[PET-OMat-S (machine-learned potential)] titanium dioxide-II: volume = 11 Å³ per atom [expt.: TiO2 (P42/mnm): volume 10.39 Å³/atom (diffraction)]